First-principles data

formula & symmetry & case & measured & functional & remark & result \\
\hline
cubic NbLi3S4 & No. 215 & +2.25% biaxial strain in the (001) plane, other dimensions held & - & DFT-PBEsol & - & ⟨dNN⟩ 2.370 angstrom; d_min(S–first shell) 2.267 angstrom; d_max from S to its first coordination shell 2.553 angstrom \\
monoclinic Li2P3 & No. 12 & - & - & PET-OMat-S+D3(BJ) (machine-learned potential) & - & average volume per atom 18.0 Å³ per atom \\
orthorhombic TaBiPb2O6 & No. 25 & - & - & rVV10 & - & formation enthalpy -1.86 eV per atom \\
Sr4IBr7 & Cm & - & - & DFT-PBE & - & calculated Eg 4.04 eV \\
RhNiAl2 & P4/mmm & - & - & PW91 & - & softest optical mode frequency at q = 0 (negative if unstable) 147.6 1/cm \\
zhangpeishanite (BaFCl) & - & - & a = 4.394, c = 7.225 Å (diffraction), density 4.51 g/cm³ (tetragonal, 291 K) & DFT-PBE & - & unit-cell edge length a 4.427 angstrom; unit-cell parameter c 7.320 angstrom; volumetric mass density 4.440 g/cc; ⟨dNN⟩ 2.861 angstrom; d_min(Ba–first shell) 2.672 angstrom; d_max from Ba to its first coordination shell 2.672 angstrom \\
trigonal Lu2Ge2O5 & No. 164 & at 3 GPa & - & DFT-PBE & - & electron effective mass 0.37 m0 \\
InAlN2 & R-3m & +1% biaxial strain in the (0001) plane & - & optB88-vdW & - & energy difference ΔE with respect to the unstrained lattice 3.019 meV per atom; average of the two in-plane principal stresses (tension taken as positive) 4.331 GPa \\
tetragonal CdPb2Cl6 & No. 139 & - & - & HSE06@PBE & - & calculated direct band gap 3.697 eV \\
orthorhombic PbBr2 & No. 64 & +3% biaxial strain in the (001) plane & unstrained PbBr2 (Pnma): band gap 4.23 eV (from exciton spectrum) & DFT-r2SCAN & - & calculated Eg 2.80 eV \\
orthorhombic VTi2HfSi4 & No. 25 & at 4 GPa & - & TPSS & - & electronic density of states near the Fermi level (within about 0.2 eV) 0.527 states/eV per atom \\
trigonal ordered Cs0.5Rb0.5Br & No. 164 & - & - & GW (G0W0@PBE) & - & calculated direct band gap 6.843 eV \\
ZrS2 & - & sheet & - & DFT-PBE & - & EA 5.27 eV \\
InS & - & 2D slab & - & HSE06@PBE & - & calculated Eg 2.41 eV \\
rhombohedral Nb3Ti4ZrN8 & No. 160 & at 20 GPa & - & DFT (LDA) & - & average volume per atom 9.3 Å³ per atom \\
rock-salt CrN & Fm-3m & - & bulk modulus 257 GPa (powder, 300 K, synchrotron X-ray diffraction in a large-volume press) & DFT-PBE & not the ground state & incompressibility 200 GPa \\
trigonal NaK2Cl3 & No. 164 & +0.75% biaxial strain in the (0001) plane & - & DFT-PBEsol & - & energy difference ΔE with respect to the unstrained lattice 0.158 meV per atom; average of the two in-plane principal stresses (tension taken as positive) 0.221 GPa \\
Sr2AlTaO6 & P4/mmm & - & - & DFT-r2SCAN & doubtful & electron effective mass 0.43 m0 \\
Hf3Ta3C4Ge2 & P3m1 & - & - & DFT (LDA) & - & electronic density of states near the Fermi level (within about 0.4 eV) 0.500 states/eV per atom \\
TiN & - & - & - & DFT-r2SCAN & - & electronic density of states near the Fermi level (within about 0.2 eV) 0.414 states/eV per atom; ⟨vF⟩ 7.202 10⁵ m/s \\
auricupride (Cu3Au) & - & - & volume 13.08 Å³/atom (diffraction) & DFT-PBEsol & - & average volume per atom 12.8 Å³ per atom \\
tetragonal NbKO3 & No. 99 & - & volume 12.98 Å³/atom (diffraction) & PET-OMat-S (machine-learned potential) & - & average volume per atom 13.7 Å³ per atom \\
orthorhombic Ti3NbO8 & No. 25 & +2.4% biaxial strain in the (010) plane & - & DFT-PBE & doubtful & electronic density of states near the Fermi level (within about 0.4 eV) 0.340 states/eV per atom \\
MgCu2O4 & I41/a & at 1.5 GPa & - & DFT-PBE & - & volume strain εV -1.166 % \\
LiAsBr4 & R-3m & - & - & PBE+D3(BJ) & - & formation enthalpy -0.75 eV per atom \\
HfTaC2 & Cm & -2% biaxial strain in the (001) plane & - & MACE-MPA-0 (machine-learned potential) & - & average volume per atom 11.4 Å³ per atom \\
tetragonal In2NP & No. 115 & - & - & DFT (LDA) & - & incompressibility 98 GPa \\
trigonal Ga2NP & No. 156 & -3.6% biaxial strain in the (0001) plane & - & DFT-PBEsol & - & average volume per atom 14.7 Å³ per atom \\
Ca2TiVO6 & P4/mmm & at 6 GPa & - & DFT-HSE06 & doubtful & largest local spin magnetic moment μ_spin 0.763 μB \\
hexagonal MoHfN2 & No. 187 & -0.8% biaxial strain in the (10-10) plane & - & MACE-MPA-0 (machine-learned potential) & - & average volume per atom 10.9 Å³ per atom \\
trigonal MgSr2BaGe2O8 & No. 164 & - & - & PW91 & doubtful & hole effective mass (harmonic mean over directions) 1.823 m0 \\
orthorhombic ordered Hf0.5Ti0.5GeSi & No. 22 & -1% uniaxial strain along [100] & - & DFT-PBEsol & - & unit-cell edge length a 4.934 angstrom; length of lattice vector b 8.523 angstrom; unit-cell parameter c 8.853 angstrom; volumetric mass density 7.633 g/cc; ⟨dNN⟩ 2.621 angstrom; d_min(Ge–first shell) 2.611 angstrom \\